tetragonal HfTi2N3 (space group #139), neutral Ti monovacancy, 30-atom cell, from the pure elements | PBEsol | defect formation energy 2.94 eV
orthorhombic PtGe | PBEsol | lattice parameter a 5.739 Å | cell parameter along the b axis 3.702 Å | c-axis length 6.090 Å | crystallographic density Dx 13.74 g/cm3 | mean nearest-neighbour distance 2.487 Å | minimum atomic pair distance r_min 2.487 Å; vs observed: a = 5.75, b = 3.72, c = 6.11 Å (powder, X-ray diffraction, on the paper's own axes)
PbFCl-type BaFI | PBE0@PBE | theoretical largest spacing between adjacent energy levels near the Fermi level 5.607 eV | theoretical occupied-unoccupied gap 5.607 eV
orthorhombic TiGeSi (space group #43), (010) surface plane, 10.8 Å film | r2SCAN | electron work function 3.89 eV
In6P3Sb2As (space group P31m) | PBEsol | average volume per atom 28.7 Å³/atom
tetragonal YSc2InN4 (space group #119), substitutional Zn impurity at the In site, 1 in 4 | PET-MAD-S 1.6 (machine-learned potential) | substitutional energy 0.74 eV
tetragonal SrSnP (space group #129), neutral Sr monovacancy, 24-atom cell, from the pure elements | SCAN (remark: doubtful: it includes the strain energy of another functional's geometry) | defect formation energy 4.69 eV
monoclinic Au4Ag (space group #12), (001) surface plane, 18.4 Å film | EAM (force field) | γ_surf 1.28 J m⁻²
monoclinic ordered Mg0.5Zn0.5Cl2 (space group #10), free-standing 2D crystal, 2 layers | PBEsol+D3(BJ) | valence band maximum below the vacuum level 8.06 eV
fluorite-type Al2Cu, (110) surface plane, 12.2 Å film | PBEsol+D3 (remark: doubtful) | N(E) within ~0.2 eV of EF 0.342 states/eV per atom
orthorhombic BaBr2 (space group Pnma), (001) surface, 4.9 Å film | PBEsol | E_vac − E_CBM 2.40 eV
AlPS4 (space group I-4), (100) surface, 5.5 Å film | HSEsol | theoretical E_gap 4.03 eV
B19 WIr (space group Pmma), (100) surface, 6.7 Å film | r2SCAN | mean nearest-neighbour distance 2.664 Å | geometric slab thickness excluding atomic radii 4.356 Å | minimum atomic pair distance r_min 2.653 Å
ε-In2S3 | PET-OMat-S (machine-learned potential) | average volume per atom 22.9 Å³/atom; vs observed: volume 21.83 Å³/atom (diffraction)
rhombohedral Co3PdSi4 (space group #146), substitutional Ru impurity at the Co site, 1 in 12 | PBEsol | substitutional energy -0.25 eV
Zr2Si (space group I4/mcm), (101) surface, 8.2 Å film | PET-MAD-S 1.6 (machine-learned potential) | γ_surf 2.04 J m⁻²